At the r2SCAN meta-GGA level, Hf₅W [P4/mmm] shows an average DOS within approximately ±0.2 eV of the Fermi level of 1.395 states/eV per atom, an isotropically averaged Drude plasma energy of 4.837 eV, a free-carrier plasma energy in the ab plane of 5.496 eV, a Drude plasma frequency for light polarized along c of 3.127 eV, a direction-averaged ρλ of 8.394 10⁻¹⁶ Ω m² and a product of resistivity and electron mean free path in the ab plane of 6.493 10⁻¹⁶ Ω m². According to AM05, W6PtAl [Pm-3] has an average DOS within approximately ±0.2 eV of the Fermi level of 0.413 states/eV per atom. At the DFT (PBEsol) level, FeTaF₆ [Fm3̄m] (+2% uniaxial strain along [001], other dimensions held) shows an average DOS within approximately ±0.2 eV of the Fermi level of 0.611 states/eV per atom, a spin polarization ratio near the Fermi energy of -100 %, a largest local spin magnetic moment μ_spin of 3.270 μ_B, a total energy per atom referenced to zero strain of 2.635 meV/atom and a uniaxial stress σ (positive in tension) of 2.386 GPa. According to DFT-LDA, Li₅AgCu₄ [Cmmm] has an average DOS within approximately ±0.2 eV of the Fermi level of 0.302 states/eV per atom. At the rVV10 level, ordered Hf₀.₅Zr₀.₅SeTe [C2/m] (-2.4% biaxial strain in the (100) plane) shows an average DOS within approximately ±0.2 eV of the Fermi level of 0.206 states/eV per atom, a total energy per atom referenced to zero strain of 10.09 meV/atom and a ⟨σ∥⟩ (tension positive) of -2.372 GPa. According to WC, MgY₂Al₇ [P4̄m2] (remark: doubtful) has an average DOS within approximately ±0.2 eV of the Fermi level of 0.424 states/eV per atom. According to vdW-DF2, Sr₂Rh₃Sn [R3̄m] has an average DOS within approximately ±0.2 eV of the Fermi level of 0.630 states/eV per atom. At the revTPSS level, bcc Mo shows an average DOS within approximately ±0.2 eV of the Fermi level of 0.610 states/eV per atom, a Fermi velocity averaged over the Fermi surface of 7.994 10⁵ m/s, an isotropically averaged Drude plasma energy of 8.633 eV and a direction-averaged ρλ of 6.071 10⁻¹⁶ Ω m². In the lab, it shows a plasma energy of 7.2 eV (295 K, Drude fit). In the lab, Mo (Im-3m) shows a product of resistivity and mean free path of 7.7 10⁻¹⁶ Ω m² (film, 295 K, by Fuchs' model, Fuchs-Sondheimer fit of resistivity against thickness). At the DFT-LDA level, FePtRhGe [F-43m] shows an average DOS within approximately ±0.2 eV of the Fermi level of 1.451 states/eV per atom, a Fermi velocity averaged over the Fermi surface of 2.188 10⁵ m/s, a spin polarization ratio near the Fermi energy of -55.67 % and a largest local spin magnetic moment μ_spin of 2.680 μ_B. At the LDA+SOC level, PdNiP [P6̄2m] (on the lattice of FeNiP) shows an average DOS within approximately ±0.2 eV of the Fermi level of 0.517 states/eV per atom. At the r2SCAN+SOC level, Cu₂Al [Cmcm] shows an average DOS within approximately ±0.2 eV of the Fermi level of 0.272 states/eV per atom. According to TM, Ag₂CuAsTe₄ [I4̄] (+2% biaxial strain in the (110) plane, other dimensions held) has an average DOS within approximately ±0.2 eV of the Fermi level of 0.298 states/eV per atom. At the DFT (PBEsol) level, Zr₂VFe₃ [R3̄m] shows an average DOS within approximately ±0.2 eV of the Fermi level of 0.993 states/eV per atom, a spin polarization ratio near the Fermi energy of -25.66 %, a shear modulus (VRH average) of 58.73 GPa, a Hill-averaged Young's modulus of 158.7 GPa, a C11 of 303.2 GPa and a C12 of 132.3 GPa. According to DFT (PBEsol), ordered Hf₀.₅Zr₀.₅AgCuAl [P4̄m2] (on the lattice of HfZrPd2Cu2Al2) has an average DOS within approximately ±0.2 eV of the Fermi level of 0.333 states/eV per atom. At the rSCAN level, VMnIn₂ [F4̄3m] shows an average DOS within approximately ±0.2 eV of the Fermi level of 0.978 states/eV per atom, a Fermi velocity averaged over the Fermi surface of 3.292 10⁵ m/s, a spin polarization ratio near the Fermi energy of 13.51 % and a largest local spin magnetic moment μ_spin of 4.037 μ_B. At the MS2 level, Zr₄GaSi [I422] shows an average DOS within approximately ±0.2 eV of the Fermi level of 0.757 states/eV per atom.